Calculated properties

We ran GGA-PBE on marcasite FeS2 [Pnnm] (no spin) and found that its cell volume per atom is 13.6 A^3/atom. In experiments on FeS2 (Pnnm), the volume is 13.61 Å³/atom (diffraction). When Cs₂SiF₆ [P3̄m1] is calculated with r²SCAN, the computed Eg is 8.19 eV. We ran diffusion Monte Carlo on cohesion (with LDA's fixed nodes) on BaSb₂O₄ [C2/c] and found that its atomisation energy per atom calculated with diffusion QMC is 4.54 eV per atom. When ScFeNa₂O₄ [P2/m] is calculated with HSE06, the band gap narrowing due to parallel spin alignment (HSE06) is 0.09 eV and the HSE06 electronic gap with all magnetic moments aligned parallel is 3.14 eV. We ran r²SCAN on SnMnF₆ [R3̄] and found that its mass per unit volume is 4.13 g/cc, its decomposition energy (negative if stable) is -90 meV per atom and its cohesion energy is 4.29 eV per atom. When it is measured, the density is 3.99 g/cm³ (LiSbF6 type, from X-ray cell). We ran r²SCAN+U on Co₂NiMg₂O₅ [P1̄] and found that its enthalpy of formation is -1.96 eV per atom. When CuSrGe₂O₆ [P1̄] is calculated with r²SCAN, the net magnetization is 0.00 μB per atom. We ran GGA-PBE on Ir₂Lu [I4/mmm] and found that its mass per unit volume is 16.61 g/cc, its decomposition energy (negative if stable) is 644 meV per atom, its cohesion energy is 6.45 eV per atom and its total DOS at the Fermi energy is 1.46 per eV per atom. When Cu₁₃Ni₂Li₅ [R3̄m] is calculated with r²SCAN, the computed Eg is 0.00 eV. We ran r²SCAN+rVV10 on Nb₃CsO₂N₄ [Immm] and found that its compression modulus is 82 GPa. When Mn₂K₂TeO₆ [C2/m] is calculated with r²SCAN+U, the cell volume per atom is 14.8 A^3/atom. We ran r²SCAN on LiPrS2 [I41/amd] and found that its cell volume per atom is 23.1 A^3/atom.